Computed values

compound  space group  theory  remark  calculated band-gap energy [eV]  experiment
thorium(IV) selenide  P-62m, #189  rev-vdW-DF2  -  0.00  -
strontium nitride hydride  R-3m, #166  r2SCAN meta-GGA  -  2.11  -
chalcopyrite magnesium silicon diphosphide  -  HSE06 hybrid DFT  -  2.00  band gap = 2.34 eV (chalcopyrite, UV-vis-NIR transmittance)
Rb2CsOBr  P4/mmm, #123  HSE06 hybrid DFT  -  1.38  -
lithium digermanate  Ccc2, #37  HSE06 hybrid DFT  -  5.33  -
La3B2N3  Cm, #8  r2SCAN meta-GGA  -  0.00  -
BiCoTh  F-43m, #216  r2SCAN meta-GGA  -  0.74  -
Cd3Zr  Pm-3m, #221  r2SCAN meta-GGA  -  0.00  -
4H-cadmium diiodide  -  HSE06+D3  -  3.11  band gap = 3.47 eV (an indirect gap, at an unstated temperature, from the absorption edge)
GaY3S6  Cmc21, #36  GW (G0W0 from r²SCAN)  -  3.59  band gap = 2.88 eV (powder, optical absorption edge)
MnBaGe  P4/nmm, #129  HSE06 hybrid DFT  -  0.00  -
TlF-I  P4/nmm  HSE06 hybrid DFT  -  3.77  -
ThPb2Ge2O8  R-3m, #166  HSE06 hybrid DFT  -  4.43  -
WBe3N4  P63mc, #186  DD-r²SCANH with spin-orbit coupling  -  4.74  -
Ge2Te3Br4  P-3m1, #164  HSE06 hybrid DFT  -  0.85  -
magnesium thioaluminate  C2/m, #12  r²SCAN+rVV10  -  2.44  MgAl2S4 (Pnma): optical gap = 4.33 eV (at 13 K, by optical absorption, on a single crystal)
BeOHF  Cc, #9  DFT (PBEsol)  -  6.40  -
RhInCl6  P312, #149  HSE06 hybrid DFT  -  3.48  -
potassium bisulfide  R3m, #160  HSE06 hybrid DFT  -  4.50  -
CsAgF6  R-3  DD-r²SCANH with spin-orbit coupling  -  5.89  -
scandium carbodiimide  R32, #155  DD-r²SCANH  -  4.97  -
molybdenum diboride  P63/mmc, #194  r2SCAN meta-GGA  -  0.00  MoB2 (phase not stated): band gap = 0 eV (a metal, no gap)
KAlF4  P21/c  HSE06 hybrid DFT  -  9.59  -
Ta2Pt2GaAl  Pmmn  HSE06 hybrid DFT  -  0.00  -
Mn4Se3S  P-6m2  HSE06 hybrid DFT  -  2.02  -
Rh5La2B4  Fmmm, #69  r2SCAN meta-GGA  -  0.00  -
weberite-type TaHo3O7  -  GW (G0W0 from r²SCAN)  4f levels left out  5.75  -
Zn3CuNaTe4  P63mc, #186  HSE06+D3  -  2.06  -
SrZnAsH  P3m1  HSE06 hybrid DFT  -  2.03  -
ScHgCsTe3  Cmcm, #63  HSE06 hybrid DFT  -  1.51  -
KLa2CuTeS3  Cmcm  HSE06 hybrid DFT  -  1.28  -
Cs3CoO4  Fmm2  r²SCAN+U  -  1.47  -